| Formula | Space group | lab value | Method | Remark | Result |
|---|---|---|---|---|---|
| BaCa6V4O17 | R-3m, no. 166 | - | r²SCAN | - | shear modulus of elasticity 38.5 GPa; elastic modulus 101 GPa; transverse contraction ratio 0.31; mass per unit volume 3.58 g/cm3; bulk modulus B 89.1 GPa; universal anisotropy 0.16 |
| CdBeBr4 | P-42c, no. 112 | - | r2SCAN+rVV10 | - | distance to the convex hull 40 meV/atom; atomization energy per atom 2.91 eV atom⁻¹; mass per unit volume 4.16 g/cm3 |
| Pd3Cu4Au4 | Immm, no. 71 | - | r²SCAN | - | minimum Cu–Au interatomic distance 2.61 angstrom; minimum Pd–Cu interatomic distance 2.67 angstrom; minimum Pd–Au interatomic distance 2.73 angstrom |
| Ba2La2Bi2P | I4/mmm, no. 139 | - | r2SCAN+rVV10 | metallic, and in good metals electrons carry most of the heat | B/G ratio 1.97; longitudinal sound velocity 3.32 km s⁻¹; shear sound velocity 1.83 km s⁻¹; average speed of sound 2.04 km s⁻¹; θD 178 K; minimum lattice thermal conductivity 0.33 W m⁻¹ K⁻¹ |
| CaCu2Zn2 | I4/mmm, no. 139 | - | r²SCAN | - | volume-specific absorption cross-section σ_abs/V of a small sphere in H₂O (400–700 nm) 23 μm²/μm³; volume-specific absorption cross-section σ_abs/V of a small sphere in H₂O (700–1350 nm) 2.1 μm²/μm³ |
| Sc6As5S | C2/m, no. 12 | - | r²SCAN | - | second-order elastic constant C46 16.1 GPa |
| C2H8NNaO6P2 | P-1, no. 2 | - | r2SCAN+rVV10 | - | linear pressure coefficient of Eg 118 meV/GPa; calculated change in band gap per unit volumetric strain -3.07 eV; calculated V(∂Eg^dir/∂V) -2.65 eV; bulk modulus B 26.0 GPa |
| La6Co2Bi | Immm, no. 71 | - | r²SCAN | - | atomic volume 30.1 Å³/atom |
| Ba2RuPtGa6 | R-3m, no. 166 | - | r²SCAN | - | mean Bader atomic volume of barium 27.6 Å3; mean Bader atomic volume of ruthenium 22.2 Å3; mean Bader atomic volume of platinum 27.6 Å3; mean Bader atomic volume of gallium 19.7 Å3 |
| rubidium tetrabromoaurate(III) | P2_1/c, no. 14 | formation enthalpy = -497.5 kJ/mol (isoperibol solution calorimetry); RbAuBr4 (phase not stated): density = 4.92 g/cm³ (pycnometry) | r2SCAN+rVV10 | - | distance to the convex hull 0.0 meV/atom; atomization energy per atom 2.62 eV atom⁻¹; mass per unit volume 5.11 g/cm3; formation energy with SOC -0.856 eV atom⁻¹ |
| YNi2Ga2 | I4/mmm | - | r²SCAN | - | Vzz(Y) -1.51 ×10²¹ V/m²; quadrupole asymmetry parameter for yttrium 0.00; Vzz(Ni) -3.07 ×10²¹ V/m²; quadrupole asymmetry parameter for nickel 0.00; Ni quadrupolar coupling magnitude 12.0 MHz; highest zero-field quadrupole resonance frequency of the Ni nuclei 6.01 MHz |
| LiNiPtO4 | Imma, no. 74 | - | r2SCAN+U | - | electron m* (∥ a) 0.77 m0; electron effective mass along the b axis 1.9 m0; electron mass parallel to the c-axis 14 m0 |